First-principles data

ordered CdSe0.2Te0.8 (R3m); GGA-PBEsol; hole mass (harmonic mean over directions) 0.127 m_e; shear modulus (Hill average) 14.66 GPa; Young's modulus (Hill average) 39.56 GPa; elastic constant C11 67.40 GPa; elastic constant C12 33.74 GPa
ordered Ge2Sn0.5Si0.5N4 (P1); LDA (remark: doubtful); hole mass (harmonic mean over directions) 1.387 m_e
δ-gallium selenide; LDA; hole mass (harmonic mean over directions) 0.193 m_e [experimental value: GaSe (P63mc): hole mass 1.17 m_e (film, 3 layers, in the basal plane, room-temperature ARPES)]
C4Ca3CdO12 (P-1); r²SCAN (remark: doubtful); hole mass (harmonic mean over directions) 4.449 m_e
ordered LiCl0.75Br0.25 (C2/m); GGA-PBEsol (remark: doubtful); hole mass (harmonic mean over directions) 1.026 m_e
ordered Sb2Se1.5Te1.5 (Pm); r²SCAN (remark: doubtful: the gap is so narrow that the bands may be inverted); hole mass (harmonic mean over directions) 0.067 m_e
InGa3P3Sb (P1); revTPSS; hole mass (harmonic mean over directions) 0.137 m_e
Al3GaIn2P6 (P31m); GGA-PBE; hole mass (harmonic mean over directions) 0.296 m_e; shear modulus (Hill average) 40.57 GPa; Young's modulus (Hill average) 102.7 GPa; highest zone-centre vibration of the computed cell 402.4 cm⁻¹; energy of mixing from GaAlP2 and InAlP2 in the P3m1 structure -4.182 meV/atom; Poisson's ratio (Hill average) 0.266
antimony selenide (Sb2Se3) (Pnma), free-standing 2D crystal, 4-layer; PBE+D3(BJ); hole mass (harmonic mean over directions) 0.353 m_e
lutetium sulfide (Lu2S3) (R-3c); PBEsol+D3; hole mass (harmonic mean over directions) 0.455 m_e
ordered Sn0.25Ge0.25Si0.5O2 (P1); LDA (remark: doubtful); hole mass (harmonic mean over directions) 3.539 m_e
O8Si2SnZr (Immm); GGA-PBE; hole mass (harmonic mean over directions) 1.657 m_e; shear modulus (Hill average) 118.3 GPa; Young's modulus (Hill average) 302.1 GPa; highest zone-centre vibration of the computed cell 832.2 cm⁻¹; energy of mixing from SnSiO4 and ZrSiO4 in the Cmmm structure 7.624 meV/atom
ScCl3 (R-3), sheet, 2 layers; LDA (remark: doubtful); hole mass (harmonic mean over directions) 1.105 m_e
LiNbO3-type magnesium metasilicate; GGA-PBEsol; hole mass (harmonic mean over directions) 1.733 m_e
YAl5N6 (C2/m); BLYP; hole mass (harmonic mean over directions) 0.542 m_e
ordered Mg1.5Zn0.5Si0.5Ge0.5O4 (P3m1); mBJ (remark: doubtful); hole mass (harmonic mean over directions) 2.027 m_e